First-principles data

Crystal & Symmetry & System & expt. & Theory & Cell volume per atom [Å3/atom] \\
\hline
ordered Zr0.25Ti0.75O2 & C222, no. 21 & +0.5% uniaxial strain along [010] & - & MACE-MPA-0 (machine-learned potential) & 12.6 \\
Ta3W3N4 & P4mm & +2.25% uniaxial strain along [001] & - & optB88-vdW & 12.0 \\
ordered Sc0.75In0.25N & R-3m, no. 166 & -0.8% biaxial strain in the (0001) plane & - & PET-MAD-S 1.6 (machine-learned potential) & 11.4 \\
Cr3MnGaSn & P4mm, no. 99 & - & - & r2SCAN & 13.0 \\
TaCuAl & Amm2, no. 38 & at 4 GPa & - & PET-OMAD-S (machine-learned potential) & 13.9 \\
ordered Mg0.5Zn0.5Te & P3m1, no. 156 & +3% biaxial strain in the (11-20) plane & - & revPBE & 34.0 \\
PbTiO3 & Imma, no. 74 & - & PbTiO3 (P4mm): volume 12.68 Å³/atom (298 K, diffraction) & MACE-MPA-0 (machine-learned potential) & 12.6 \\
Sr2BiNbO6 & Amm2 & - & - & PBEsol & 22.9 \\
SrCd2Sb2 & P-3m1, no. 164 & +2.25% biaxial strain in the (10-10) plane & unstrained SrCd2Sb2 (P-3m1): volume 30.04 Å³/atom (diffraction) & PBE & 32.4 \\
AlGaMgSe4 & R3m, no. 160 & - & - & LDA & 22.9 \\
ordered W0.25Mo0.75N & P-1, no. 2 & - & - & r2SCAN & 10.0 \\
PbBiFeTiO6 & Imm2, no. 44 & - & - & MACE-MPA-0 (machine-learned potential) & 14.3 \\
Sc2Co7B3 & P6/mmm, no. 191 & - & - & PBE & 10.9 \\
ordered Ba0.5Sr0.5Hf0.5Zr0.5O3 & F-43m, no. 216 & - & - & PBEsol & 14.2 \\
TaCrAlC & P6_3mc, no. 186 & - & - & PET-OMat-S (machine-learned potential) & 13.0 \\
BiTaO4 & I4_1/amd, no. 141 & - & BiTaO4 (Pnna): volume 13.72 Å³/atom (diffraction) & PET-OMAD-S+D3(BJ) (machine-learned potential) & 15.4 \\
ZrSiO4 & Cmmm, no. 65 & - & ZrSiO4 (I41/amd): volume 10.91 Å³/atom (diffraction) & PET-MAD-S 1.6 (machine-learned potential) & 10.3 \\
BaFe2P2 & I4/mmm & at 5 GPa & BaFe2P2 (I4/mmm) at ambient pressure: volume 18.35 Å³/atom (diffraction) & PBEsol & 16.6 \\
GeSi11 & P-4m2, no. 115 & +1.2% biaxial strain in the (001) plane & - & PBE & 21.0 \\
Zn3PSb & Pmm2, no. 25 & -2.4% biaxial strain in the (001) plane & - & LDA & 19.6 \\
ordered Cd0.25Zn0.75S & P3m1, no. 156 & -1% biaxial strain in the (0001) plane & - & PBEsol & 20.2 \\
monoclinic Li2SO4 & - & -3% uniaxial strain along [010] & unstrained Li2SO4 (P21/c): volume 11.70 Å³/atom (diffraction) & RPBE & 13.0 \\
rokühnite (H4FeO2Cl2) & - & - & volume 12.57 Å³/atom (diffraction) & PBEsol & 11.9 \\
Sc4In3N7 & R-3m, no. 166 & R-3m order with 29% unlike pairs & - & PET-MAD-S 1.6 (machine-learned potential) & 11.8 \\
AuPd3Sn4 & C2/m & - & - & MACE-MPA-0 (machine-learned potential) & 21.5 \\
B2AsN & P-4m2 & - & - & PBEsol & 9.5 \\
Hf3Zr5Si8 & Pm & - & - & WC & 17.2 \\
RbW2O6 & Fd-3m, no. 227 & +1.6% biaxial strain in the (001) plane & - & LDA & 15.2 \\
ordered W0.8Mo0.2N & P-6m2, no. 187 & -1% uniaxial strain along [0001] & - & PBEsol & 10.0 \\
CaSrHf2O6 & P4/mmm & at 3 GPa & - & LDA & 13.0 \\
NaYBi6 & P4/mmm, no. 123 & - & - & PET-OMAD-S (machine-learned potential) & 29.1 \\
MgCoO2 & Ama2, no. 40 & - & - & PBE & 12.6 \\